Calculated properties

Q: What does r2SCAN+D4 give for Li5I2Br3 in Cmc21?
A: The energy of formation is -1.59 eV/atom.

Q: What does rev-vdW-DF2 give for rubidium germanium chloride in P21/m?
A: The net moment is 0.00 μB/atom.

Task: estimate the DFT (r2SCAN) result for PbAlF5 in P4.
Answer: net moment 0.00 μB/atom

Q: What does DFT (r2SCAN) give for CaHAsO4 in P1?
A: The volume is 12.1 Å³/atom.

Task: estimate the DFT (r2SCAN) result for rutile (titanium dioxide).
Answer: density 4.25 g/cm³, energy above competing phases 14 meV/atom and cohesive energy 6.77 eV/atom
In experiments on it, the density is 4.17 g/cm³ (rutile, given as specific gravity) and the cohesive energy is 6.6 eV per atom (rutile).

Q: What does phonons alone in r2SCAN, at 300 K give for ZrGa2 in Imma?
A: The mean free path of electrons at 300 K in r2SCAN is 22.3 nm.

Q: What does r2SCAN+rVV10 give for BaGeSe3 in P21 (no spin)?
A: The volume is 29.6 Å³/atom.

Q: What does r2SCAN+rVV10 give for K2SiTe3 in C2/m?
A: The energy of formation is -0.76 eV/atom.

Task: estimate the r2SCAN+rVV10 result for LiY3SiSe6S in P63.
Answer: mean frequency of the polar vibrations 125 cm⁻¹

Task: estimate the hybrid DFT (HSE06) result for ordered Mg0.5Zn0.5SnO3 in R3.
Answer: net moment 0.00 μB/atom

Task: estimate the r2SCAN, static, by perturbation theory result for Tl2AsF5 in Fmm2.
Answer: powder's static d 2.05 pm/V and largest static d for like polarisations 3.38 pm/V

Q: What does r2SCAN, for the best-conducting or the mean polarisation give for Li2MgGa3 in I41/amd?
A: The energy of the lowest plasmon for the best-conducting or the mean polarisation is 13.07 eV.

Q: What does DFT (r2SCAN) give for PbLuCuSe3 in Cmcm?
A: The volume is 23.6 Å³/atom.

Task: estimate the r2SCAN+rVV10 result for BaGe2S5 in Fd-3m.
Answer: density 3.53 g/cm³, energy above competing phases -9 meV/atom and cohesive energy 4.22 eV/atom
In the lab, it shows a density of 3.48 g/cm³ (cubic).

Task: estimate the PET-MAD result for Zr3InC in Pm-3m (temperature: 1600).
Answer: mean linear thermal expansion from 300 K to 1600 K in dynamics under a universal potential 7.8 10⁻⁶/K and largest less least expansion among the cell's axes, from 300 K to 1600 K, in dynamics under a universal potential 0.0 10⁻⁶/K

Task: estimate the DFT (r2SCAN) result for Hg4In7 in P4/mmm.
Answer: density 9.18 g/cm³, cohesive energy 1.68 eV/atom and states at Fermi level 0.417 per eV per atom

Task: estimate the r2SCAN+rVV10 result for Tl2Cu2HfSe4 in C2/m.
Answer: energy of formation -0.77 eV/atom

Task: estimate the DFT (r2SCAN) result for ZrOsSb in F-43m.
Answer: net moment 0.00 μB/atom

Q: What does DFT (r2SCAN) give for LiTaO2 in R3m?
A: The hydrostatic piezoelectric coefficient is 0.7 pC/N, the least principal strain coefficient in a field along the polar axis is -0.3 pC/N, the largest piezoelectric shear coefficient is 30.2 pC/N and the largest coupling of a shear thickness vibration is 14.9 %.

Q: What does DFT (r2SCAN) give for K2TcH9 in P-62m?
A: The electronic permittivity is 2.71, the lowest optical vibration at Γ is 59 cm⁻¹ and the highest vibration at Γ, with the longitudinal shift is 2010 cm⁻¹.

Task: estimate the r2SCAN+U result for LiMnBr3 in R-3.
Answer: mean electron mass 3.82 m_e

Task: estimate the DFT (r2SCAN) result for Tl4BSe2SCl in Cm.
Answer: volume 29.8 Å³/atom

Q: What does the learned potential PET-MAD, at its own relaxed structure and not DFT's give for Hf4Ti2TlC in R3m?
A: The volume in a learned potential, at its own relaxed structure is 18.94 Å³ per atom, the formation energy in a learned potential, at its own relaxed structures is -0.308 eV per atom and the energy above rivals in a learned potential, at its own relaxed structures is 57 meV per atom.

Q: What does DFT (r2SCAN) give for CaInGa in Pnma?
A: The volume is 24.1 Å³/atom.

Q: What does DFT (r2SCAN) give for ordered Mg0.5Cd0.5S2C2N2 in I-4?
A: The electronic permittivity by r2SCAN is 3.09.

Q: What does DFT (r2SCAN) give for Mg5Sn3 in P4/nmm (wavelength: 633, thickness: 10)?
A: The chroma C* is 7, the share of sunlight that a flat surface absorbs is 48 %, the transmittance of daylight through a film 10 nm thick is 12 %, the width of the hyperbolic range of photon energy is 0.21 eV and the contrast of the reflectance between polarisations at 633 nm is 15 points.

Q: What does hybrid DFT (HSE06) give for clinocervantite (antimony tetroxide)?
A: The computed least direct gap is 3.57 eV.
Experiment gives SbO2 (Pna21) a band gap of 3.26 eV (powder, UV-vis absorption at room temperature).

Task: estimate the r2SCAN+rVV10 result for CuTe in P4/nmm.
Answer: net moment 0.00 μB/atom

Task: estimate the DFT-PBEsol result for ScPdAl5 in P4/mmm.
Answer: net moment 0.00 μB/atom

Q: What does r2SCAN+rVV10 give for Ac3CuCl3 in Pm-3m?
A: The net moment is 0.00 μB/atom.

Task: estimate the r2SCAN+rVV10 result for Na2Ta3O6 in P6322.
Answer: least plasma energy over polarisations 0.17 eV, share of sunlight that a flat surface absorbs 80 %, plasmonic quality −ε1/ε2 at 633 nm 0.00, reflectance at 633 nm 16 %, transmittance of daylight through a film 10 nm thick 92 % and contrast of the reflectance between polarisations at 633 nm 5 points

Task: estimate the DFT (r2SCAN) result for Pd3IrTe4 in P-3m1.
Answer: energy of formation -0.27 eV/atom